Within r2SCAN+rVV10, CrSbF$_6$ in R$\bar{3}$, no. 148 (lattice fixed to that of MoSbF$_6$) is found to have a max. atomic spin moment m$_s$ of 2.571 μB. NiSnF6 in R-3 (at 10 GPa) was studied in r2SCAN+rVV10, where its max. atomic spin moment m$_s$ equals 1.752 μB. TaCrSrBaO$_6$ in F$\bar{4}$3m, no. 216 (P = 2 GPa) was studied in mBJ (remark: not the ground state), where its max. atomic spin moment m$_s$ equals 2.696 μB. Rb₂MoCl₄Br₂ in I4/mmm (fixed Cs₂MoCl₄Br₂ cell) was studied in HISS, where its max. atomic spin moment m$_s$ equals 1.558 μB. vanadium disulfide in Pa$\bar{3}$, no. 205 was studied in DFT-LDA, where its max. atomic spin moment m$_s$ equals 2.211 μB. CdLa2VO6 in R-3 was studied in DFT (r2SCAN), where its max. atomic spin moment m$_s$ equals 0.831 μB. Within DFT (r2SCAN), monoclinic wolframite-type CuWO4 in P2/c (remark: not the ground state) is found to have a max. atomic spin moment m$_s$ of 0.707 μB. When CuWO4 (P-1) is measured, the ordered moment is 0.67 μB (for Cu). Within DFT (r2SCAN), Al$_3$CuFe$_2$ in P4/mmm, no. 123 (remark: doubtful: the run may have ended in a false, metastable or unconverged electronic or spin state) is found to have a max. atomic spin moment m$_s$ of 0.000 μB.